| compound | symmetry | case | experiment | method | theoretical bandgap [eV] |
|---|---|---|---|---|---|
| Na₃Ba₃BiP₂ | P6̄, no. 174 | - | - | PBE+D3(BJ) | 0.50 |
| NaCl-type LiI | - | (110) slab, 8.5 Å film | bulk LiI (NaCl structure, Fm-3m): band gap = 6.1 eV | HSE06@PBE | 4.66 |
| TiHfCN | R3m, no. 160 | (112̄0) slab, 4.7 Å film | - | vdW-DF-cx | 0.00 |
| full-Heusler TiCo₂Sn | - | - | - | LDA | 0.00 |
| SrCdSnH₂ | P3m1, no. 156 | (112̄0) slab, 11.9 Å film | - | HSE06 | 0.69 |
| Y₂HfSiO₇ | Cm, no. 8 | (010) slab, 9.2 Å film | - | HSE06@PBE | 5.50 |
| stishovite (SiO2) | P42/mnm | - | optical gap = 8.75 eV (single crystal, 290 K, optical absorption threshold) | PBEsol0 | 8.39 |
| Na3LiC2O6 | Cm | - | - | r2SCAN | 4.42 |
| GaPSe₄ | I4̄, no. 82 | (100) slab, 12.0 Å film | - | PBEsol | 1.28 |
| RhPt | P4/mmm, no. 123 | (110) slab, 3.8 Å film | - | revPBE | 0.00 |
| L12 CuNi₃ | - | (111) slab, 8.1 Å film | - | PBEsol | 0.00 |
| tetragonal WSi₂ | I4/mmm, no. 139 | (101) slab, 6.0 Å film | WSi2 (hexagonal, P6222): band gap = 0.4 eV (film, from temperature dependence of resistivity, resistivity versus temperature) | PBEsol | 0.00 |
| PtPd₅Si₃ | Amm2, no. 38 | (010) slab, 16.8 Å film | - | PBE | 0.00 |
| In₄AlGa₃P₄As₄ | P1, no. 1 | - | - | HSE06@PBE | 1.32 |
| zinc-blende GaBi | - | - | - | PBE | 0.00 |
| BAlN₂ | Pmn2₁, no. 31 | - | - | PBE0@PBE | 6.22 |
| Hf₂ZrN₄ | Fd3̄m, no. 227 | - | - | HSE06@PBE | 1.90 |
| PbGe3Te4 | Cm | - | - | HSE06@PBE | 0.93 |
| AuCu3-type LuPd₃ | - | - | band gap = 0 eV (a metal, no gap) | PBEsol | 0.00 |
| rock-salt ZnO | Fm-3m | (001) surface, 13.0 Å film | bulk ZnO (phase not stated): band gap = 3.2 eV (probably optical gap) | HSE06@PBE | 2.36 |
| HfZr₂N₃ | P3̄m1, no. 164 | (101̄0) slab, 11.1 Å film | - | PBEsol | 0.00 |
| La₄Zr₂SiO₁₂ | R3̄, no. 148 | - | - | HSE06@PBE | 6.25 |
| MgZnI₄ | P2/m, no. 10 | nanosheet, 1 layer | - | PBEsol+D3(BJ) | 2.31 |
| AuSbTe₂ | R3m, no. 160 | (112̄0) slab, 6.2 Å film | - | PBE+D3(BJ) | 0.00 |